Simulation summary

## Y₂Au₂SnGe [P3m1, no. 156], 2/2 SL
r2SCAN meta-GGA results
atomic volume: 22.2 A^3/atom

## BaSrZrTiO₆ [Pm, no. 6], 1/1 SL
r2SCAN meta-GGA results
atomic volume: 13.6 A^3/atom

## In₂AlGaSSe₃ [P3m1, no. 156], 1/1 SL
PBE+D3(BJ) results
atomic volume: 26.0 A^3/atom

## AgAuYTlO4 [P-6m2], 2 + 2 superlattice
SevenNet-0 (machine-learned potential) results
atomic volume: 17.1 A^3/atom

## Y2TaNbO8 [P-4m2], 1 + 1 superlattice
DFT (PBEsol) results
atomic volume: 14.5 A^3/atom

## ordered AlSb₀.₅As₀.₅ [P-4m2, no. 115], 1/1 SL
DFT-LDA results
atomic volume: 25.2 A^3/atom

## Cd3ZnS2Te2 [Pm]
Stillinger-Weber (force field) results
atomic volume: 27.6 A^3/atom

## Cs₂Sn₂IBr₄Cl [P4/mmm, no. 123], 1/1 SL
PET-OMat-S (machine-learned potential) results
atomic volume: 41.7 A^3/atom

## TiClF [P6₃/mmc, no. 194]
SevenNet-l3i5 (machine-learned potential) results
atomic volume: 19.9 A^3/atom

## W4S4Se3Te [Pm]
GFN1-xTB (tight binding) results
remark: doubtful: it relaxed to a cell whose proportions differ from the given one's by over 8%
atomic volume: 17.9 A^3/atom

## HfGeSi4C6 [P3m1], 1 + 1 superlattice
DFT (PBEsol) results
atomic volume: 11.5 A^3/atom

## Ir2Ni2GeSi3 [Pm]
DFT (PBEsol) results
atomic volume: 13.3 A^3/atom

## 2H-WSe₂
PBE+D3(BJ) results
atomic volume: 19.9 A^3/atom
experiment: volume 20.15 Å³/atom (diffraction)

## HfTiCN [P3m1]
vdW-DF-cx results
atomic volume: 11.0 A^3/atom

## CaBrCl [F-43m], 1 + 1 superlattice
DFT (PBEsol) results
atomic volume: 26.8 A^3/atom

## TiSiGe₂ [P-4m2, no. 115], 2/2 SL
DFT (PBE) results
atomic volume: 23.6 A^3/atom

## ordered PbSe₀.₅S₀.₅ [P4/nmm, no. 129], 2/2 SL
DFT (PBE) results
atomic volume: 28.6 A^3/atom

## AlInMnNi [P4mm, no. 99], 1/1 SL
DFT (PBE) results
atomic volume: 14.6 A^3/atom

## Y₄AlGaN₆ [P-3m1, no. 164], 2/2 SL
PET-OMAD-S (machine-learned potential) results
atomic volume: 12.4 A^3/atom

## beta-Mg₃As₂
DFT (PBEsol) results
atomic volume: 21.0 A^3/atom
experiment: Mg3As2 (Pn-3m): volume 22.70 Å³/atom (diffraction)

## BaSrNbTiO₆ [P4mm, no. 99], 1/1 SL
SevenNet-0 (machine-learned potential) results
atomic volume: 13.4 A^3/atom

## La₄BiSbO₄ [P4/nmm, no. 129], 2/2 SL
MACE-MPA-0 (machine-learned potential) results
atomic volume: 23.2 A^3/atom

## PdNiGeSi [Pm]
MACE-MPA-0 (machine-learned potential) results
atomic volume: 14.2 A^3/atom

## GeS2 [Ibam]
PBE+D3(BJ) results
atomic volume: 25.4 A^3/atom
experiment: GeS2 (I-42d): volume 22.88 Å³/atom (diffraction)